DFT results

According to r2SCAN, Re2C (#194) has a lattice parameter a of 2.846 Å and a length of lattice vector c of 9.848 Å. As measured, it has a = 2.842, c = 9.858 Å (powder XRD).
At the PBE level, BaAg2SnS4 (#23) shows a lattice parameter a of 6.856 Å, a unit cell dimension b of 7.348 Å and a length of lattice vector c of 8.297 Å. In the lab, BaAg2SnS4 (I222) shows a = 6.885, b = 7.122, c = 8.136 Å (single crystal, single-crystal X-ray diffraction, on the paper's own axes).
According to rVV10, MoPt2-type VPt2 (#71) has a lattice parameter a of 2.774 Å, a unit cell dimension b of 3.842 Å and a length of lattice vector c of 8.520 Å. In the lab, it shows a = 2.73, b = 3.8, c = 8.323 Å (diffraction, on the paper's own axes).
At the MS2 level, Cd4As2Br3 (#205) shows a lattice parameter a of 12.689 Å. Measurements on Cd4As2Br3 (Pa-3) find a = 12.625 Å (150 K, diffraction).